Calculated properties

Calculations on KAuO2 (space group Cmcm) with PBE+D3 yield a calculated smallest direct gap of 1.819 eV.
Calculations on PtTi3Si4 (space group Amm2) (on the lattice of PtNi3Si4) with DFT-PBEsol yield a density of states within about 0.2 eV of the Fermi level of 0.619 states/eV per atom.
With DFT (LDA), we obtain for Mn2CoPd (space group P4/mmm) (+2% uniaxial strain along [001], other dimensions held) a net magnetic moment of 2.23 μB per atom.
Calculations on cubic Fe1 Pd1 (space group Pm3̄m) with DFT-PBE (remark: not the ground state) yield a density of 9.511 g/cm³, a mean distance to the nearest neighbour of 2.640 Å, a lattice constant a of 3.049 Å and a shortest distance from Pd to another atom of 2.640 Å.
Calculations on rhombohedral Mg1 N2 Sn1 (space group R3m) with PBE+D3 yield an elastic constant C44 of 39.35 GPa.
Calculations on tetragonal Ag1 Zr2 (space group I4/mmm) with EAM (force field) (remark: doubtful: it relaxed to a cell whose proportions differ from the given one's by over 8%; without LO-TO splitting) yield a highest zone-center phonon frequency of 179 cm⁻¹.
With PW91, we obtain for tetragonal Hf1 O2 (space group P4₂/nmc) a calculated band gap of 4.67 eV. Experimentally, Hf1 O2 (amorphous) has a band gap of 5.7 eV (electron energy loss spectroscopy).
With MACE-MPA-0 (machine-learned potential), we obtain for Sr2NiWO6 (space group I4/m) a volume of 12.8 Å³ per atom. When it is measured, the volume is 12.22 Å³/atom (diffraction).